At the r²SCAN level, an In3Ga2Te5(100) slab (space group C2/m) (10.9 Å thick) shows a surface formation energy of 0.28 J/m2.
According to r2SCAN+SOC, the (001) surface of HfTa5Mo6 (space group Immm) (20.4 Å film) has a mean density of states in a window of roughly ±0.2 eV centred on EF of 0.854 states/eV per atom.
According to WC, CaMg2Tl4Al2 (space group C2/m) (remark: doubtful: the cell and its end members may not have kept one structure) has an energy of mixing ΔE_mix (reference states: Ca3Tl4Al2 and Mg3Tl4Al2, both in space group C2/m) of 4.783 meV/atom.
According to r²SCAN, an orthorhombic LaS2(100) slab (4.0 Å thick) (remark: doubtful: the cells may differ in a second way, such as a distortion that only some of them made, so their differences needn't come from the stated change) has a computed lowest direct bandgap of 3.046 eV.
At the HSE06 level, a neutral La vacancy (site 1 of 3) in La5Si2Sb (space group Fmmm) (32-atom cell) (remark: doubtful: the cells may differ in a second way, such as a distortion that only some of them made, so their differences needn't come from the stated change) shows a mean density of states in a window of roughly ±0.4 eV centred on EF of 0.927 states/eV per atom.
According to HSEsol, a Mg3In2Ga(010) slab (space group Cmmm) (13.6 Å thick) has a vacuum work function of 3.95 eV.
At the B1WC level, a neutral Sb-on-Br antisite in Sr3SbBr3 (space group Pm-3m) (28-atom cell) shows a computed largest Eg near the Fermi energy of 0.793 eV, a net spin magnetic moment per cell of 2 μ_B and a maximum atom-resolved spin moment of 0.736 μ_B.
According to HSE06, Au incorporated on the Pd sublattice (site 4 of 5) in NbFePd14 (space group P4/mmm) (sublattice concentration 1/28) has a mean density of states in a window of roughly ±0.4 eV centred on EF of 0.534 states/eV per atom, a spin polarisation of the electronic states near the Fermi level of -22.24 %, a net spin magnetic moment per cell of 9.64 μ_B and a maximum atom-resolved spin moment of 3.843 μ_B.
At the HISS level, a MgZn3O4(100) slab (space group I4/mmm) (6.4 Å thick) shows a computed lowest direct bandgap of 4.321 eV. Measurements on MgZn3O4 (alloy, P63mc) find a band gap of 3.83 eV (film, optical absorption).
At the HSE06 level, neutral antisite In on the Ti sublattice in Ti3In (space group Pm-3m) (32-site supercell, μ_In at the In-rich limit) (remark: doubtful: it includes the strain energy of another functional's geometry) shows a defect formation energy of -0.18 eV.
At the HSE06 level, a neutral Se-on-S antisite in Be2Zn4SSe5 (space group P3m1) (48-atom cell) shows an average outward displacement of the defect's nearest neighbors of 0.079 Å and a max. displacement of host atoms of 0.093 Å.
At the r²SCAN level, a Ga2AlP3(100) slab (space group C2) (5.8 Å thick) shows a surface formation energy of 1.06 J/m2.
According to HSE06, a MnFe3Co2(010) slab (space group Cmmm) (11.9 Å thick) has a mean density of states in a window of roughly ±0.2 eV centred on EF of 0.256 states/eV per atom, a spin polarisation of the electronic states near the Fermi level of -19.92 % and a maximum atom-resolved spin moment of 3.677 μ_B.
According to r²SCAN, a BaIrSnGe(100) slab (space group P4/nmm) (8.4 Å thick) has a mean distance to the closest neighbouring atom of 2.740 Å, a slab thickness d between the centres of the outermost atoms of 7.340 Å and a minimum nearest-neighbour distance of 2.390 Å.
According to DD-r2SCANH, a neutral H vacancy in Rb2KCoH6 (space group Fm-3m) (40-atom cell) has a computed largest Eg near the Fermi energy of 4.435 eV, a computed energy gap between occupied and unoccupied states of 4.435 eV, a net spin magnetic moment per cell of 1 μ_B and a maximum atom-resolved spin moment of 0.799 μ_B.
According to PBEsol+D3, an In5As2Sb3(010) slab (space group Imm2) (11.2 Å thick) has an electron affinity of 4.18 eV.
At the r²SCAN level, the (001) surface of Ir5Rh4 (space group Immm) (22.8 Å film) shows a vacuum work function of 5.48 eV.
According to LDA, Cs3KHf4Te8 (space group R3m) (remark: doubtful: it includes the strain energy of another functional's geometry) has an energy of mixing ΔE_mix (reference states: KHfTe2 and CsHfTe2, both in space group R3m) of 7.754 meV/atom.
According to HSE06, a Rb5Cl4I(100) slab (space group I4/mmm) (9.6 Å thick) has an electron affinity of 1.28 eV.
According to EAM (force field), the (10-10) surface of FeCo5 (space group P-62m) (3.7 Å film) has a surface formation energy of 2.24 J/m2.
At the MS2 level, V3W5 (space group Im-3m) shows a computed energy band gap of 0.00 eV.
At the HSE06 level, a face-centered cubic Pt(311) slab (5.9 Å thick) shows a mean density of states in a window of roughly ±0.2 eV centred on EF of 0.647 states/eV per atom.
At the HSE06 level, Ca2Sr6NiPd (space group Amm2) shows a mean density of states in a window of roughly ±0.4 eV centred on EF of 0.614 states/eV per atom, an arithmetic mean of the Voigt and Reuss shear moduli of 11.08 GPa, an E_VRH of 27.15 GPa, a largest normal-mode wavenumber at the simulation cell's Brillouin-zone center of 157.1 cm-1, an energy of mixing ΔE_mix (reference states: CaSr3Pd and CaSr3Ni, both in space group I4mm) of 0.141 meV/atom and a Voigt-Reuss-Hill Poisson ratio ν_VRH of 0.225.
According to r²SCAN, Ta2NiPd11Al2 (space group I4/mmm) has a mean density of states in a window of roughly ±0.4 eV centred on EF of 0.198 states/eV per atom and an energy of mixing ΔE_mix (reference states: TaPd6Al and TaNi6Al, both in space group P4/mmm) of 3.685 meV/atom.
At the PBEsol+D3(BJ) level, Si incorporated on the As sublattice (site 1 of 3) in Ga5PAs3Sb (space group R3m) (sublattice concentration 1/12) (remark: doubtful) shows a net spin magnetic moment per cell of 0.380 μ_B and a maximum atom-resolved spin moment of 0.028 μ_B.
At the r²SCAN level, Zr2ZnIn (space group P4/mmm) shows an a of 3.081 Å, a c-axis lattice parameter of 8.467 Å, a theoretical density of 7.494 g/cm3, a mean distance to the closest neighbouring atom of 2.948 Å and a minimum nearest-neighbour distance of 2.904 Å.
According to PBEsol, CsRbGd2Se4 (space group P2/m) has a computed energy band gap of 1.33 eV.
According to r²SCAN, the (110) surface of Ti2MoAu (space group Fm-3m) (8.9 Å film) has a surface formation energy of 2.09 J/m2.
According to HISS, Cr substituting for W in WMoSTe3 (space group Cm) (1 in 4) has a computed largest Eg near the Fermi energy of 0.611 eV and a computed energy gap between occupied and unoccupied states of 0.611 eV.
At the PBEsol level, Sc2AgZn (space group Pmma) shows a mean density of states in a window of roughly ±0.4 eV centred on EF of 0.916 states/eV per atom.
At the r²SCAN level, the (11-20) surface of MnPtAl (space group P63/mmc) (4.3 Å film) shows a computed energy band gap of 0.00 eV.
At the PET-OMat-S (machine-learned potential) level, a TlPbBr3(110) slab (space group Cmcm) (12.4 Å thick) shows a surface formation energy of 0.14 J/m2.